1. ruthenium monosilicide (space group Pnma), lattice parameters set to PtSi values: SevenNet-l3i5 (machine-learned potential) (remark: without LO-TO splitting) highest zone-center phonon frequency 325 cm-1
2. GaPS2Se2 (space group C2): HSE06 calculated smallest direct gap 3.009 eV
3. nickel monoaluminide (space group P2_13): rSCAN density of states within about 0.2 eV of the Fermi level 0.335 states/eV per atom
4. ordered CaBr3.5Cl0.5 (space group P1): HSE06 calculated band gap 2.91 eV
5. ilmenite-type MnNiO3, -2% isotropic strain within the (0001) plane: HSE06 strain normal to the (0001) plane 1.680 %
6. RbSnInBr4Cl2 (space group C2), -2.4% isotropic strain within the (001) plane: HSE06+BSE binding energy of the lowest direct exciton 1.198 eV
7. intermetallic VNi (space group P2_1/m): r2SCAN+SOC calculated band gap 0.00 eV
8. NbAu5 (space group Cmmm): BLYP calculated band gap 0.00 eV
9. intermetallic Y2MoAl3 (space group R-3m): rSCAN (remark: doubtful: it includes the strain energy of another functional's geometry) formation energy -0.45 eV/atom
10. ordered Mg2PdSn0.5Ge0.5 (space group P-6m2): PET-MAD-S 1.6 (machine-learned potential) formation energy -0.43 eV/atom
11. SrAlInSnO6 (space group R3), -2% isotropic strain within the (11-20) plane: r2SCAN energy relative to the unstrained cell 7.921 meV/atom, mean in-plane stress, positive in tension -4.526 GPa
12. Lu3ScN2O3 (space group Cm): r2SCAN mean electron effective mass 0.81 m_e
13. Ba3MoO6 (barium molybdenum oxide) (space group C2/m), +0.75% isotropic strain within the (001) plane: r2SCAN lowest optical phonon at the zone centre (negative if imaginary) 60.48 cm⁻¹, mean electronic relative permittivity 4.460, long-wavelength refractive index (mean over directions) 2.112
14. Na2PtSe2 (space group Cmc21), +2.4% uniaxial strain along [010]: GW (G0W0@r2SCAN) calculated band gap 2.10 eV
15. Al3BPAsSb2 (space group Amm2): r2SCAN-L calculated band gap 0.00 eV
16. Cs2NaScH6 (cesium sodium scandium hydride) (space group Fm-3m): LDA (VWN) calculated band gap 2.49 eV
17. ordered As2Se1.5Te1.5 (space group Cm), -1% isotropic strain within the (100) plane: r2SCAN+D3(BJ) lowest optical phonon at the zone centre (negative if imaginary) 30.08 cm⁻¹
18. LaSnSbO6 (space group P312): DD-RSH-CAM calculated smallest direct gap 6.747 eV
19. carbon disulfide (space group Cmce), at p = 1.5 GPa: r2SCAN+D3(BJ) (remark: without LO-TO splitting) highest zone-center phonon frequency 1577 cm-1; vs experiment: CS2 (Cmce) at ambient pressure: highest zone-centre phonon = 1530 cm⁻¹ (ATR infrared)
20. Cd2Mn5Te7 (cadmium manganese telluride) (space group R3m): HSE06 (remark: not the ground state) largest spin moment on one atom 4.706 μB
21. Ga3AlNAs3 (space group Pm), +1% isotropic strain within the (001) plane: r2SCAN (remark: without LO-TO splitting) highest zone-center phonon frequency 506 cm-1
22. intermetallic ZrNi6Al (space group P4/mmm): PBEsol formation energy -0.47 eV/atom
23. intermetallic TiNbMo4 (space group P-3m1): PET-OMat-S (machine-learned potential) volume 16.1 Å³/atom
24. TeSe2 (space group C2): GLLB-SC calculated smallest direct gap 1.712 eV
25. intermetallic NbRhAl2 (space group P4/mmm): HSE06 volume 14.8 Å³/atom
26. Rb2CuAuO4 (rubidium copper gold oxide) (space group Amm2): DD-RSH-CAM calculated band gap 5.19 eV
27. PbMgSSe (space group C2/m): LDA volume 22.3 Å³/atom
28. lanthanum oxyselenide (space group I4/mmm), +1% isotropic strain within the (001) plane: HSE06 calculated smallest direct gap 3.595 eV
29. ordered Rb0.5K0.5BrF (space group Cmcm), +3% isotropic strain within the (100) plane: PBEsol energy relative to the unstrained cell 6.696 meV/atom, mean in-plane stress, positive in tension 1.319 GPa
30. intermetallic Ag2Cu (space group I4/mcm): r2SCAN volume 15.8 Å³/atom
31. AgHg2BS4 (space group I-4): HSE06 volume 20.8 Å³/atom
32. Li2AlIrO4 (space group P2/m): MACE-MPA-0 (machine-learned potential) volume 9.1 Å³/atom